Computed values

CSe2 [Cmce], external pressure of 0.5 GPa by r2SCAN meta-GGA → calculated E_gap 1.94 eV
Ti3MoNi4 [R-3m] by MACE-MPA-0 (machine-learned potential) → ΔE_f -0.26 eV per atom
KBaP [F-43m], (110) plane strained biaxially by +2.4%, remaining dimensions unchanged by DD-r²SCANH → calculated E_gap 2.07 eV
Fe5SnAl4 [P4/mmm], in the Fe5GaAl4 lattice by DFT (PBEsol) → density of states within about 0.2 eV of the Fermi energy 0.964 states/eV per atom, DOS spin polarization near E_F -58.15 %, largest on-site spin moment 0.731 μB, orbital magnetic moment μ_L of the most magnetic species 0.030 μB
BSe [R-3m] by r²SCAN+D3(BJ) → electron effective mass m* 0.33 m_0
C13H17I2N5O2Pt [P-1] by r²SCAN+D3(BJ) → volume per atom 11.9 Å³/atom
Y2Zr2O7 [C2/m] by DFT (PBEsol) → volume per atom 16.1 Å³/atom
Tl2O [R-3m], uniaxially strained by +1.5% along [11-20], zero transverse strain by r²SCAN+D3(BJ) → mean distance to the closest neighbouring atom 2.527 Å, minimum first-shell distance around Tl 2.527 Å, longest Tl–X distance (X = first-shell neighbor) 2.550 Å
K4Cd4As2BiSb [I4mm], (110) plane strained biaxially by -3.6%, remaining dimensions unchanged by HSE06 hybrid DFT → calculated E_gap 0.60 eV
Ti3PtS8 [R-3m], external pressure of 1.5 GPa by HSE12s → calculated E_gap 0.76 eV
Ta4TiNbFe2 [P4/mmm] by r²SCAN+SOC → density of states within about 0.2 eV of the Fermi energy 0.702 states/eV per atom, largest on-site spin moment 1.485 μB, magnitude of the largest atomic orbital magnetic moment 0.033 μB
AgCu4CoSn2 [Pmm2], (010) in-plane biaxial strain of +1% by SevenNet-l3i5 (machine-learned potential) → strain energy 1.163 meV/atom, average of the two in-plane principal stresses (tension taken as positive) 1.266 GPa
Hf3VNi4 [P4/mmm] by N12 → ΔE_f -0.27 eV per atom
Fe2PbSi [P4/mmm] by DFT (PBEsol) (remark: without LO-TO splitting) → highest Γ-point phonon frequency 321 cm⁻¹
Sr2BiI [R-3m], 50% unlike-species pairs, P2/m ordering by WC (remark: doubtful: it includes the strain energy of another functional's geometry) → energy difference ΔE with respect to the R-3m ordered configuration -0.028 meV/atom
CaRuSi3 [Cmmm] by DFT (PBEsol) → frequency of the lowest Γ-point optical mode (negative values denote imaginary frequencies) 81.67 cm⁻¹
C10H24Cu2N4O8 [P-1] by HSE06+D3(BJ) (remark: not the ground state) → magnetic moment per atom 0.04 Bohr magnetons per atom
SiO2 [P212121], +1% biaxial strain in the (001) plane by HSE06 hybrid DFT → calculated E_gap 7.36 eV [observed: unstrained SiO2 (hexagonal, P3121): band gap 8.9 eV (direct)]
GeBiSbTe4, sheet, +1.2% biaxial strain in its plane by HSEsol → calculated smallest valence-to-conduction band gap at the same k-point 0.661 eV
RuRh2In3 [I4/mmm], (001) in-plane biaxial strain of +1.5% by r2SCAN meta-GGA → density of states within about 0.4 eV of the Fermi energy 0.321 states/eV per atom, strain energy 5.617 meV/atom, average of the two in-plane principal stresses (tension taken as positive) 3.796 GPa
SnBrI [Pnma], (001) in-plane biaxial strain of +0.5% by GW (G0W0 from HSE06) → calculated smallest valence-to-conduction band gap at the same k-point 3.644 eV
CdPb4S5 [I4/mmm], under uniaxial strain of +1% in the [100] direction by evGW@r²SCAN → calculated smallest valence-to-conduction band gap at the same k-point 1.343 eV
FePd4Co4 [C2/m] by HSE06 hybrid DFT (remark: doubtful: it includes the strain energy of another functional's geometry) → ΔE_f -0.27 eV per atom
epsilon-Co3N, (11-20) plane strained biaxially by -1.5%, remaining dimensions unchanged by HSE06 hybrid DFT → calculated E_gap 0.00 eV
Cd3Hg2ZnTe6 [Cm] by TM (remark: doubtful: it includes the strain energy of another functional's geometry) → ΔE_f -0.23 eV per atom
Ca2CdH6 [I4/mmm] by r2SCAN meta-GGA → volume per atom 11.4 Å³/atom
TiNi3 [Pmmn] by MS-PBEl → volume per atom 11.5 Å³/atom [observed: TiNi3 (P63/mmc): volume 11.67 Å³/atom (diffraction)]
W3Mo3Ni2 [P4mm] by MACE-MPA-0 (machine-learned potential) → volume per atom 14.6 Å³/atom
SnHg3S4 [P-43m] by HISS → calculated E_gap 1.17 eV
Nb5Te4 [I4/m], (001) in-plane biaxial strain of +1% by DFT (PBEsol) → volume per atom 21.5 Å³/atom [observed: unstrained Nb5Te4 (I4/m): volume 21.63 Å³/atom (diffraction)]
ScCa2TaO6 [Fm-3m] by BEEF-vdW (remark: doubtful) → hole conductivity effective mass (directional harmonic mean) 1.357 m_0
C6Cl2N2S4 [P21/c], +1.2% biaxial strain in the (001) plane by r²SCAN+D4 → electron effective mass m* 1.54 m_0